Pt$_{3}$Cu (space group Pmmm) by AM05 -> mean density of states in a window of roughly ±0.2 eV centred on E$_{F}$ 1.332 states/eV per atom, Fermi velocity averaged over the Fermi surface 2.746 10⁵ m/s
SnPtS$_{4}$ (space group P3m1) by PBE+D3(BJ) -> formation energy -0.48 eV/atom
HAlO2 (space group Pa-3), +2.4% uniaxial strain along [001], other dimensions held by LDA -> theoretical lowest direct band-gap energy E$_{dir}$ 5.145 eV
zirconium(IV) silicate (ZrSiO$_{4}$) (space group F-43m) by r2SCAN -> effective mass of electrons 0.66 m_e
α-manganese monosulfide, on the lattice of MgS by PBE -> magnetic moment 2.37 μB per atom
ordered ZrNiGe$_{1.5}$Si$_{0.5}$ (space group Pm), +5.4% shear strain between [100] and [010] by LDA -> mean density of states in a window of roughly ±0.2 eV centred on E$_{F}$ 0.322 states/eV per atom, E$_{strain}$ 6.322 meV/atom, shear stress σ$_{s}$ 2.521 GPa
Mg$_{2}$ZnO$_{3}$ (space group P-3m1), +1.6% uniaxial strain along [0001], other dimensions held by r2SCAN+D4 (remark: without LO-TO splitting) -> highest optical phonon frequency at Γ 630 cm-1
Ga$_{4}$N (space group Pm-3m), on the lattice of Fe4N by r2SCAN -> theoretical E$_{g}$ 0.00 eV
MgZn$_{6}$Se$_{7}$ (space group R3m) by PBE -> formation energy -0.78 eV/atom
BePb$_{2}$S$_{2}$Se (space group P3m1) by PBEsol -> effective mass of electrons 0.53 m_e
ordered CdS$_{0.5}$Se$_{0.5}$ (space group P3m1) by r2SCAN -> theoretical E$_{g}$ 1.22 eV
TaRuCN (space group P3m1) by WC (remark: doubtful: it includes the strain energy of another functional's geometry) -> formation energy -0.28 eV/atom
CoAl$_{3}$ (space group Pm-3m), +3% uniaxial strain along [111] by r2SCAN (remark: doubtful) -> Fermi velocity averaged over the Fermi surface 5.692 10⁵ m/s
HfCl3 (space group P63/mcm) by r2SCAN+D3(BJ) (remark: doubtful) -> mean density of states in a window of roughly ±0.2 eV centred on E$_{F}$ 0.294 states/eV per atom
Cs$_{2}$InYBr$_{6}$ (space group Fm-3m) by HSE03 -> theoretical lowest direct band-gap energy E$_{dir}$ 3.273 eV
Re$_{2}$Al (space group I4/mmm) by PBE (remark: doubtful: it includes the strain energy of another functional's geometry) -> formation energy -0.23 eV/atom
Nb$_{3}$HfO$_{8}$ (space group Immm) by r2SCAN -> mean atomic volume 12.0 A^3/atom
MnIn$_{2}$O$_{4}$ (space group Fd-3m), +0.75% biaxial strain in the (001) plane by HSE06 -> theoretical lowest direct band-gap energy E$_{dir}$ 2.089 eV, largest local magnetic moment (spin contribution) 4.163 μ_B
LiGaF$_{4}$ (space group R-3m) by r2SCAN+D3(BJ) -> theoretical E$_{g}$ 4.97 eV
ordered Hf$_{0.25}$Zr$_{0.75}$O$_{2}$ (space group Amm2), -1% biaxial strain in the (010) plane by r2SCAN (remark: doubtful) -> harmonic average of the effective mass of holes over crystal directions 1.551 m_e
Au2In6Sn (space group P-3m1), P3m1 order with 17% unlike pairs by PET-MAD-S 1.6 (machine-learned potential) -> mean atomic volume 25.7 A^3/atom
ZrNbAu2 (space group Amm2) by PBEsol -> theoretical E$_{g}$ 0.00 eV
IrCoGe (space group P6$_{3}$/mmc) by PBEsol -> mean atomic volume 12.6 A^3/atom
NbVReWS$_{8}$ (space group Pmm2) by r2SCAN+rVV10 (remark: doubtful: it includes the strain energy of another functional's geometry) -> formation energy -0.95 eV/atom
ordered Hf$_{0.75}$Ti$_{0.25}$N (space group P2$_{1}$/m), -2.4% biaxial strain in the (100) plane by PBEsol -> a-axis lattice constant 6.373 angstrom, unit-cell edge length b 3.064 angstrom, cell parameter along the c axis 8.660 angstrom, density ρ 12.56 g/cm³, average nearest-neighbour interatomic distance 2.137 angstrom, shortest Ti nearest-neighbour distance 2.085 angstrom
beta-pyrochlore RbOs$_{2}$O$_{6}$, -1.5% uniaxial strain along [001] by PBEsol -> mean atomic volume 14.4 A^3/atom; vs experimental value: unstrained RbOs2O6 (Fd-3m): volume = 14.37 Å³/atom (300 K, diffraction)
ordered PtSe$_{0.25}$S$_{1.75}$, two-dimensional structure, +2% biaxial strain in its plane by r2SCAN -> harmonic average of the effective mass of holes over crystal directions 0.924 m_e, E$_{strain}$ 10.48 meV/atom, mean in-plane stress (σ$_{xx}$ + σ$_{yy}$)/2 (negative in compression) 2.270 N/m
Ba$_{2}$MgCl$_{4}$I$_{2}$ (space group I4/mmm), at 1.5 GPa by PBEsol -> effective mass of electrons 0.60 m_e
ordered CdSe$_{0.8}$Te$_{0.2}$ (space group I-4m2) by r2SCAN+D4 -> theoretical lowest direct band-gap energy E$_{dir}$ 0.943 eV; vs experimental value: CdSe0.8Te0.2 (alloy, P63mc): band gap = 1.56 eV (film, optical absorption)
Co$_{2}$InSb (space group P2$_{1}$) by PBE -> formation energy 0.24 eV/atom
ordered MoSe$_{1.75}$Te$_{0.25}$ (space group Cm) by optB88-vdW (remark: without LO-TO splitting) -> highest optical phonon frequency at Γ 320 cm-1
Ta2TiSi6 (space group C222) by MACE-MPA-0 (machine-learned potential) (remark: without LO-TO splitting) -> highest optical phonon frequency at Γ 409 cm-1